First-principles data

We ran GW (G0W0@r2SCAN) on Zn2GeSiN4 (I-42m) (-2% uniaxial strain along [001]) and found that its calculated smallest valence-to-conduction band gap at the same k-point is 3.455 eV.
We ran hybrid DFT (HSE06) on MgZn3O4 (R3m) and found that its calculated smallest valence-to-conduction band gap at the same k-point is 2.813 eV. When MgZn3O4 (alloy, P63mc) is measured, the band gap is 3.83 eV (film, optical absorption).
We ran WC on KSr2AsO (P4/mmm) and found that its calculated smallest valence-to-conduction band gap at the same k-point is 0.571 eV.
We ran RS-DDH+SOC on Ba4TeSe3 (R-3m, #166) and found that its calculated smallest valence-to-conduction band gap at the same k-point is 3.034 eV.
We ran DFT (LDA) on titanite-type CaGe2O5 (C2/c, #15) (uniaxial strain ε = -3% along [010]) and found that its calculated smallest valence-to-conduction band gap at the same k-point is 3.236 eV.
We ran optB88-vdW on LuBiO3 (R-3, #148) (under 4 GPa pressure) and found that its calculated smallest valence-to-conduction band gap at the same k-point is 2.020 eV.
When Na2ScSbS4 (P2/m, #10) is calculated with hybrid DFT (HSE06), the calculated smallest valence-to-conduction band gap at the same k-point is 2.225 eV.
When NaCaAt3 (P63/mmc) is calculated with DD-r2SCANH, the calculated smallest valence-to-conduction band gap at the same k-point is 3.643 eV.
We ran DFT (r2SCAN) on cinnabar cadmium telluride (P3121, #152) and found that its calculated smallest valence-to-conduction band gap at the same k-point is 0.703 eV. As measured, CdTe (sphalerite, F-43m) has a band gap of 1.5 eV (at Γ).
When PbBr3 (C2/m, #12) (sheared by +1.12% between the [100] and [010] axes) is calculated with rev-vdW-DF2, the calculated smallest valence-to-conduction band gap at the same k-point is 1.794 eV.
We ran DFT (LDA) on zirconium germanate (I41/amd, #141) (biaxially strained by +1% in the (001) plane) and found that its calculated smallest valence-to-conduction band gap at the same k-point is 4.310 eV.
When Ga4Al3As3Sb4 (R3m, #160) (in the unit cell of Ga4Al3P3Sb4) is calculated with hybrid DFT (HSE06), the calculated smallest valence-to-conduction band gap at the same k-point is 0.402 eV.
When Ba3SrNb2O9 (P-3m1, #164) ((10-10) in-plane biaxial strain of -4.5%, no out-of-plane cell relaxation) is calculated with HLE17, the calculated smallest valence-to-conduction band gap at the same k-point is 3.430 eV.
When Al4TeSeS2 (R3m, #160) (under 2 GPa pressure) is calculated with evGW0@PBEsol, the calculated smallest valence-to-conduction band gap at the same k-point is 2.197 eV.
When RbAgCaH4 (I4mm, #107) is calculated with HISS+SOC, the calculated smallest valence-to-conduction band gap at the same k-point is 3.548 eV.
When Sc3In2AlN6 (P-3m1) is calculated with DFT (LDA), the calculated smallest valence-to-conduction band gap at the same k-point is 2.099 eV.
When hafnium diselenide (I-42d, #122) is calculated with hybrid DFT (HSE06), the calculated smallest valence-to-conduction band gap at the same k-point is 2.979 eV. In the lab, HfSe2 (1T, P-3m1) shows a smallest direct gap of 2.02 eV (reflectivity).
We ran hybrid DFT (HSE06) on InGaAl2N4 (C2/m, #12) (under 7.5 GPa pressure) and found that its calculated smallest valence-to-conduction band gap at the same k-point is 3.711 eV.
We ran HSE03 on MgCdSeS (Pmm2, #25) (biaxially strained by -2.25% in the (001) plane) and found that its calculated smallest valence-to-conduction band gap at the same k-point is 1.606 eV, its energy difference ΔE with respect to the unstrained lattice is 9.365 meV/atom and its ⟨σ∥⟩ (tension positive) is -3.340 GPa.
When B2PSb (R3m) (+4.5% biaxial strain in the (11-20) plane, other dimensions held) is calculated with hybrid DFT (HSE06), the calculated smallest valence-to-conduction band gap at the same k-point is 1.612 eV.
When KNaTiF6 (P312) (+2% biaxial strain in the (10-10) plane) is calculated with DFT (LDA), the calculated smallest valence-to-conduction band gap at the same k-point is 5.019 eV.
We ran DFT-PBEsol on K2LiTlCl6 (Fm-3m, #225) and found that its calculated smallest valence-to-conduction band gap at the same k-point is 1.642 eV.
When Fr5CuO2Te (P4/mmm) (-3% biaxial strain in the (110) plane, other dimensions held) is calculated with r2SCAN+D3(BJ)-ATM, the calculated smallest valence-to-conduction band gap at the same k-point is 0.623 eV.
We ran PBE0 on In2AlGa3As6 (P1) and found that its calculated smallest valence-to-conduction band gap at the same k-point is 1.778 eV.
We ran DFT-PBEsol on K2AlH5 (P4/mmm, #123) and found that its calculated smallest valence-to-conduction band gap at the same k-point is 2.565 eV.
When BaHfSe3 (R-3c) is calculated with hybrid DFT (HSE06), the calculated smallest valence-to-conduction band gap at the same k-point is 1.484 eV.
We ran MN12-SX on CsRbAgSb (Ama2, #40) ((001) in-plane biaxial strain of +3%, no out-of-plane cell relaxation) and found that its calculated smallest valence-to-conduction band gap at the same k-point is 1.163 eV.
When strontium orthotitanate (Pbam, #55) (in the unit cell of Sr2HfO4) is calculated with hybrid DFT (HSE06), the calculated smallest valence-to-conduction band gap at the same k-point is 4.181 eV.
We ran HSE12s on Zr3GeO8 (I-42m) (+2% biaxial strain in the (110) plane) and found that its calculated smallest valence-to-conduction band gap at the same k-point is 6.188 eV.
When alumina (C2/m, #12) is calculated with DD-RSH-CAM+SOC, the calculated smallest valence-to-conduction band gap at the same k-point is 8.744 eV. As measured, Al2O3 (corundum (alpha), R-3c) has an optical gap of 8.8 eV (300 K, optical spectroscopy).
When Nb2MoO8 (P1, #1) (biaxially strained by +1.6% in the (001) plane) is calculated with MN12-SX, the calculated smallest valence-to-conduction band gap at the same k-point is 4.265 eV.
We ran DFT (r2SCAN) on scandium(III) sulfide (C2/m, #12) and found that its calculated smallest valence-to-conduction band gap at the same k-point is 1.866 eV. In the lab, Sc2S3 (Fddd) shows a band gap of 2.8 eV.